Calculated properties

Crystal & Symmetry & Functional & Isotropic shear modulus [GPa] & Polycrystalline Young's modulus E [GPa] & ν (polycrystalline) & Elastic tensor component C11 [GPa] & Elastic tensor component C12 [GPa] & Elastic tensor component C13 [GPa] & experimental value \\
\hline
B2 nickel monoaluminide & Pm-3m, cubic & rev-vdW-DF2 & 73.7 & 192 & 0.306 & 214 & 141 & 141 & shear modulus = 70 GPa (single crystal, aggregate average of measured single-crystal constants), Young's modulus = 188 GPa (polycrystal, 298 K), Poisson's ratio = 0.31 (CsCl type (B2)), C11 = 212 GPa, C12 = 135.4 GPa (single crystal) \\
CeNiC2 & Amm2 & PBE & 65.8 & 171 & 0.298 & 183 & 62.4 & 92.6 & - \\